Within HSE06 hybrid DFT, InAlS3 (R3c) (-4.5% uniaxial strain along [0001], other dimensions held) is found to have a computed lowest direct band-gap energy E_dir of 3.122 eV.

As measured, TlBiS2 (R-3m) has a band gap of 0.4 eV. TlBiS2 (R3m) was studied in DD-r2SCANH, where its computed lowest direct band-gap energy E_dir equals 1.203 eV.

Within HISS, Lu4C3 (I-43d) is found to have a computed lowest direct band-gap energy E_dir of 1.549 eV and a hole conductivity effective mass (directional harmonic mean) of 0.220 m_e.

Within HSE06 hybrid DFT, kesterite-type MgCu2SnSe4 ([110], [001] shear strain component = +1.5%) is found to have a computed lowest direct band-gap energy E_dir of 0.952 eV.

Ge2ZrTiO8 (Cmm2) was studied in HSE06 hybrid DFT, where its computed lowest direct band-gap energy E_dir equals 3.612 eV.

As measured, unstrained SnO2 (rutile, P42/mnm) has a band gap of 3.7 eV (0 K). rutile SnO2 (P4_2/mnm) ([100], [001] shear strain component = +4.5%) was studied in DD-r2SCANH, where its computed lowest direct band-gap energy E_dir equals 3.675 eV.

In3GaSe3S (Cm) (under uniaxial strain of +0.5% in the [001] direction) was studied in r2SCAN+rVV10, where its computed lowest direct band-gap energy E_dir equals 0.938 eV.

Ca3Sb2S4Te2 (R-3m) (+1.5% isotropic strain within the (0001) plane) was studied in TPSS, where its computed lowest direct band-gap energy E_dir equals 0.941 eV.

Within HSE06 hybrid DFT, ordered Cd0.375Zn0.625S (P3m1) (in the Mg3Zn5S8 lattice) is found to have a computed lowest direct band-gap energy E_dir of 2.601 eV.

Cd3Hg2SeTe4 (R3m) (-0.8% isotropic strain within the (10-10) plane) was studied in HSE06 hybrid DFT, where its computed lowest direct band-gap energy E_dir equals 0.618 eV, its total energy per atom referenced to zero strain equals 0.892 meV atom⁻¹ and its average in-plane stress (tensile positive) equals -0.526 GPa.

Within DSH, Bi2S2Se (R-3m) is found to have a computed lowest direct band-gap energy E_dir of 1.608 eV.

Within HISS+SOC, Tl3TeCl (C2/m) is found to have a computed lowest direct band-gap energy E_dir of 1.127 eV.

Within HISS+SOC, RaCd2Sb2 (P-3m1) (at a pressure of 6 GPa) is found to have a computed lowest direct band-gap energy E_dir of 0.846 eV.

Within HSE06 hybrid DFT, Y2ScInN4 (P4/mmm) is found to have a computed lowest direct band-gap energy E_dir of 0.923 eV.

Cu6SnWSe4S4 (Imm2) (+0.8% isotropic strain within the (010) plane) was studied in HSE06 hybrid DFT, where its computed lowest direct band-gap energy E_dir equals 1.370 eV, its total energy per atom referenced to zero strain equals 0.770 meV atom⁻¹ and its average in-plane stress (tensile positive) equals 0.712 GPa.

Within TPSS, HfTeCl2 (R3m) is found to have a computed lowest direct band-gap energy E_dir of 1.803 eV.

Experiment gives BP (F-43m) a smallest direct gap of 4.25 eV (film, photo- and electroreflectance). Within r2SCAN0, wurtzite BP (+0.5% isotropic strain within the (10-10) plane) is found to have a computed lowest direct band-gap energy E_dir of 4.396 eV, a total energy per atom referenced to zero strain of 0.759 meV atom⁻¹ and an average in-plane stress (tensile positive) of 2.417 GPa.

Within r2SCAN+rVV10, Ba3La4O9 (R-3) is found to have a computed lowest direct band-gap energy E_dir of 3.290 eV.

Within HSE06 hybrid DFT, RbCd3ZnPAs2 (Pmm2) is found to have a computed lowest direct band-gap energy E_dir of 0.832 eV and a hole conductivity effective mass (directional harmonic mean) of 0.297 m_e.

When unstrained ZnSe (wurtzite, P63mc) is measured, the band gap is 2.8 eV (300 K, direct). hexagonal ZnSe (under uniaxial strain of +1% in the [11-20] direction) was studied in HSE06 hybrid DFT, where its computed lowest direct band-gap energy E_dir equals 2.426 eV.

Experimentally, unstrained BaHfN2 (P4/nmm) has a smallest direct gap of 2.18 eV (298 K, diffuse reflectance). Within DFT (PBEsol), BaHfN2 (I-42d) (in the BaTiN2 lattice) is found to have a computed lowest direct band-gap energy E_dir of 2.363 eV.

Within PBE0, YSc2AlN4 (Pmmm) is found to have a computed lowest direct band-gap energy E_dir of 2.030 eV.

As measured, unstrained MgGeP2 (sphalerite, F-43m) has a band gap of 2.0 eV. MgGeP2 (P-4m2) (under uniaxial strain of -1% in the [100] direction) was studied in HSE06 hybrid DFT, where its computed lowest direct band-gap energy E_dir equals 1.093 eV, its total energy per atom referenced to zero strain equals 0.892 meV atom⁻¹ and its uniaxial stress (tension positive) equals -1.222 GPa.

CsRb2MgI5 (Immm) was studied in DFT (PBEsol), where its computed lowest direct band-gap energy E_dir equals 3.031 eV.